First-principles data

When Na2CaGeCl6 in R3 is calculated with vdW-DF-C09 (remark: doubtful), the electron effective mass is 2.45 m_e.
When Mg5STe4 in I-4m2 is calculated with PBEsol+D3(BJ), the elastic Debye temperature is 189.7 K.
When K2CdGeO4 in I-4 is calculated with GGA-PBEsol (remark: without LO-TO splitting), the highest zone-center phonon is 723 cm-1.
We ran PET-OMAD-S (machine-learned potential) on CsGeSbCl6 in P312 and found that its lowest optical phonon at the zone centre (negative if imaginary) is -74.94 cm⁻¹.
We ran PET-MAD-S 1.6 (machine-learned potential) on SrZnCl4 in I41/a and found that its volume is 25.4 Å³/atom.
When Y2BiO2 in I4/mmm (+2.4% biaxial strain in the (100) plane) is calculated with rev-vdW-DF2, the density of states within about 0.2 eV of the Fermi level is 0.124 states/eV per atom and the mean in-plane stress, positive in tension is 2.480 GPa.
We ran LDA+U on CoPt3O6 in Cmmm (remark: not the ground state) and found that its largest spin moment on one atom is 2.700 μB.
When InAl3SbAs3 in Pm is calculated with LDA, the hole mass (harmonic mean over directions) is 0.180 m_e.
We ran LDA on AgAuS2 in C2/m (+1% uniaxial strain along [100]) and found that its calculated band gap is 0.00 eV.
When HfAsP in P4/nmm is calculated with TM, the formation energy is -0.93 eV/atom.
We ran HSE06 on SrBe2PAs in I4mm and found that its formation energy is -0.75 eV/atom.
We ran MACE-MPA-0 (machine-learned potential) on BaPtP2 in P2/m and found that its volume is 23.6 Å³/atom.
We ran EAM (force field) on Zr2AgAl in P4/mmm (+1.5% uniaxial strain along [110], other dimensions held) (remark: without LO-TO splitting) and found that its highest zone-center phonon is 226 cm-1.
We ran GGA-PBEsol on CsKPtH2 in R3m and found that its static dielectric constant is 6.5.
We ran HSE06 on Lu2PdPtP2 in Cm and found that its volume is 18.2 Å³/atom.
When BaSrHf2O6 in R3 (+1.5% shear strain between [0001] and [11-20]) is calculated with GGA-PBEsol (remark: without LO-TO splitting), the highest zone-center phonon is 663 cm-1.
We ran HISS on YCd2SbO6 in R3 (remark: without LO-TO splitting) and found that its highest zone-center phonon is 757 cm-1.
When B3AlAsSb3 in P3m1 is calculated with PET-OMAD-S (machine-learned potential), the shear modulus (Hill average) is 45.65 GPa, the Young's modulus (Hill average) is 116.4 GPa, the elastic constant C11 is 134.0 GPa, the elastic constant C12 is 52.71 GPa, the elastic constant C13 is 52.96 GPa and the elastic constant C33 is 203.8 GPa.
We ran r²SCAN on K2CdPbO4 in P2/m and found that its lowest optical phonon at the zone centre (negative if imaginary) is 84.58 cm⁻¹.
When CsKS in P42/mmc is calculated with HSE06, the density is 2.790 g/cm³, the mean distance to the nearest neighbour is 3.404 Å, the lattice constant a is 5.559 Å, the lattice constant c is 7.861 Å and the mean distance from the K site to its 4 nearest neighbours is 3.404 Å.
When TaCu3Al2 in P4/mmm is calculated with LDA, the formation energy is -0.16 eV/atom.
When Ag4Sn in C2/m is calculated with r²SCAN, the formation energy is 0.02 eV/atom.
We ran r²SCAN on CoP in Pnma and found that its lattice constant a is 5.023 Å, its lattice constant b is 3.252 Å, its lattice constant c is 5.505 Å, its density is 6.641 g/cm³ and its mean distance to the nearest neighbour is 2.178 Å. In experiments on CoP (Pnma), a = 5.08, b = 3.28, c = 5.59 Å (powder X-ray diffraction, on the paper's own axes) and the density is 6.24 g/cm³ (MnP type).
When NaCl2 in I4/mmm is calculated with GGA-PBEsol, the lowest optical phonon at the zone centre (negative if imaginary) is 34.30 cm⁻¹.
When CdAl2 in Fm-3m is calculated with r²SCAN, the formation energy is 0.26 eV/atom.
We ran PET-MAD-S 1.6 (machine-learned potential) on Pb3GeTe8 in P422 (remark: doubtful: the cell and its end members may not have kept one structure) and found that its energy of mixing from PbTe2 and GeTe2 in the I4/mcm structure is 9.532 meV/atom.
We ran GGA-PBEsol on ZnSiPSb in Cc (+1.5% biaxial strain in the (001) plane, other dimensions held) (remark: without LO-TO splitting) and found that its highest zone-center phonon is 439 cm-1.
We ran r²SCAN on BiO2 in C2/c (-0.8% uniaxial strain along [100]) and found that its energy relative to the unstrained cell is 0.464 meV/atom and its uniaxial stress, positive in tension is -1.281 GPa.
We ran PET-MAD-S 1.6 (machine-learned potential) on MgBeZnTe3 in P3m1 and found that its elastic constant C44 is 16.39 GPa, its Poisson's ratio (Hill average) is 0.292, its longitudinal speed of sound in a polycrystal is 3.902 km/s, its transverse speed of sound in a polycrystal is 2.115 km/s and its elastic Debye temperature is 231.1 K.
When Li2H4O2BrI in Pmm2 is calculated with GGA-PBEsol, the mean electronic relative permittivity is 3.269 and the long-wavelength refractive index (mean over directions) is 1.808.
When Cd5S3Te2 in I-4m2 is calculated with HISS, the calculated smallest direct gap is 1.697 eV.
When Ta4P4Te3Se in C2 is calculated with SG4, the formation energy is -0.58 eV/atom.